First-principles data

compound; symmetry; system; theory; remark; result; experimental value
PtSe; R3m; (0001)-plane biaxial strain: +2%; r²SCAN; -; V/N 19.6 Å^3/atom; -
ZnAu3; P6_3/mmc; -; r²SCAN; -; formation energy from the elements -0.12 eV atom⁻¹; -
ZnCdMgSe3; P3m1; -; PBEsol+D3(BJ); -; V/N 24.7 Å^3/atom; -
tetragonal scheelite NbLuO4; -; -; BLYP; -; computed band gap 3.46 eV; -
Y3AlO; Pm-3m; -; r²SCAN; -; "near-Fermi-level density of states (DOS, window half-width ≈ 0.2 eV) 0.581 states/eV per atom; Voigt–Reuss–Hill shear modulus 54.63 GPa; aggregate Young's modulus Y (VRH) 136.2 GPa; c11 161.1 GPa; c12 53.56 GPa; c44 55.20 GPa"; -
TiLaO; P4/nmm; -; MACE-MPA-0 (machine-learned potential); -; bulk modulus B_0 104 GPa; -
InS; R-3m; -; rev-vdW-DF2; without LO-TO splitting; maximum zone-center phonon frequency (no LO-TO splitting) 285 cm-1; InS (Pnnm): highest zone-centre phonon = 317.6 cm⁻¹ (single crystal, 300 K, Raman scattering)
Li2ThSnSe4; P2/m; -3% biaxial strain in the (001) plane; r²SCAN; doubtful; "⟨ε_∞⟩ 8.240; long-wavelength index of refraction (isotropic average) 2.871"; -
AgPt2LaSi2; P-3m1; -; GGA-PBEsol; -; V/N 18.2 Å^3/atom; -
Ga2InAlAs3Sb; Amm2; -; HSE06; -; V/N 25.8 Å^3/atom; -
HfSe3; P2_1/m; (001)-plane biaxial strain: -1%; HSE06+D3(BJ); -; E_strained − E_unstrained 2.439 meV/atom; -
Ru3V; P6_3/mmc; -; r²SCAN; -; "a-axis length 5.421 Å; unit-cell parameter c 4.220 Å; calculated density 10.95 g cm⁻³; average nearest-neighbor distance ⟨d_NN⟩ 2.611 Å"; -
TiMg6O8; Fm-3m; -; LDA+U; doubtful; electron band mass 2.93 m0; -
HgGa2Se2Te2; C2; -; evGW0@r2SCAN; -; computed band gap 1.69 eV; -
RuTi5; P4/mmm; -; vdW-DF3-opt2; -; formation energy from the elements -0.22 eV atom⁻¹; -
AgSc2Si2; P4/mbm; -; HSE06; -; V/N 17.8 Å^3/atom; -
Al2In5P7; R3m; -; HSE06; -; "computed minimum vertical band gap 1.898 eV; m_h* (harmonic average over directions) 0.256 m0"; -
Ca4AsSe2Cl; I4/mmm; -; GGA-PBEsol; doubtful; "⟨ε_∞⟩ 6.287; isotropic average of the lattice thermal conductivity tensor at 300 K 7.069 W/m·K; 300 K lattice thermal conductivity (LTC) transverse to the c axis 8.271 W/m·K; c-axis κ_lat at 300 K 4.665 W/m·K; mean phonon thermal conductivity κ_ph at 300 K, excluding phonon-isotope scattering 7.261 W/m·K; long-wavelength index of refraction (isotropic average) 2.507"; -
MoZrTi2C4; Pmmm; -; HISS; -; computed band gap 0.00 eV; -
CdCN2; R-3m; +2.4% [11-20]/[1-100] shear strain; r²SCAN; without LO-TO splitting; maximum zone-center phonon frequency (no LO-TO splitting) 2043 cm-1; -
CdSiP2; I-42d; +1% uniaxial strain along [100]; PET-OMAD-S (machine-learned potential); -; V/N 21.0 Å^3/atom; -
NiPb2F6; P-3; -; r2SCAN+rVV10; without LO-TO splitting; maximum zone-center phonon frequency (no LO-TO splitting) 436 cm-1; -
CuZrMg2; P4/mmm; -; LDA; -; "near-Fermi-level density of states (DOS, window half-width ≈ 0.2 eV) 0.643 states/eV per atom; Fermi velocity averaged over the Fermi surface 5.113 10⁵ m/s"; -
Y2Se2Te; Immm; -; GAM; -; Θ_D (elastic) 213.0 K; -